At the HSE06@PBE level, an atomically thin sheet of monoclinic HfSSe in C2/m (1-layer) shows a computed band gap of 1.39 eV.
At the DFT-PBE level, the (100) face of orthorhombic In2NP in Pmn2_1 (thickness t = 7.6 Å) shows an E_vac − E_CBM of 4.38 eV.
According to PBEsol+D3, the (010) face of monoclinic Na2ZnSnO4 in C2/m (thickness t = 7.9 Å) has an ionization energy of 4.22 eV.
According to DFT-PBE, 1T-NiTe2 in P-3m1 has a volume of 23.2 Å³/atom. When it is measured, the volume is 22.94 Å³/atom (diffraction).
According to AM05, cubic Si3Ge5 in P-43m has a shear sound speed (polycrystalline) of 3.588 km s⁻¹ and a θD from elastic constants of 422.0 K.
According to SevenNet-0 (machine-learned potential), the (001) face of orthorhombic GeSi3 in Cmcm (H-terminated 3.9 Å slab) has a surface energy γ relative to the bulk crystal and gas-phase H2 of 0.014 J m-2.
According to PBE+D3, the (100) face of orthorhombic Si2CN4 in Aea2 (thickness t = 13.8 Å) has an ionization energy of 6.77 eV.
At the DFT-PBE level, the (010) surface of VTaO4 in Cmmm (10.1 Å film) shows an average DOS within approximately ±0.2 eV of the Fermi level of 0.543 states/eV per atom, a spin polarization near the Fermi level of 95.50 % and a largest on-site spin moment of 1.731 μ_B.
According to HSEsol, the (111) face of diamond cubic silicon in Fd-3m (H-terminated 6.3 Å slab) has a computed smallest direct gap of 2.765 eV. In the lab, bulk Si (diamond, Fd-3m) shows a smallest direct gap of 3.4 eV (approximate).
At the PET-OMat-S+D3(BJ) (machine-learned potential) level, the neutral point defect In_Ga (site 2 of 2) in trigonal In3GaSe4 in P3m1 (48-atom simulation cell, with respect to the elemental phases) shows a formation energy of -0.04 eV.
According to hybrid DFT (HSE06), the neutral point defect Sb_S (next to 1 Bi and 2 Sb) in a sheet of BiSbS3 (20-atom host supercell) (remark: doubtful) has an ionization energy of 6.22 eV.
According to r2SCAN+rVV10, an atomically thin sheet of rhombohedral indium monoselenide in R3m (thickness of 3 layers) has an E_vac − E_CBM of 4.56 eV. Measurements on InSe (layered, R3m) find an electron affinity of 4.45 eV (few layers).
According to DFT (LDA), chalcopyrite copper indium diselenide has a volume of 24.1 Å³/atom. In experiments on it, the volume is 24.24 Å³/atom (diffraction).
At the PBE+D3(BJ) level, monoclinic WMoTe4 in Cm (remark: doubtful) shows an electron effective mass of 0.45 mₑ.
At the DFT-PBEsol level, the point defect P_N (next to 1 Hf, 3 Nb and 2 Ta) in monoclinic HfTaNb4N6 in Pm (1/12 substitution) shows a substitution energy of 3.51 eV.
At the DFT (LDA) level, an atomically thin sheet of trigonal HfZrTaSe6 in P312 (thickness of 2 layers) shows a workfunction of 5.29 eV.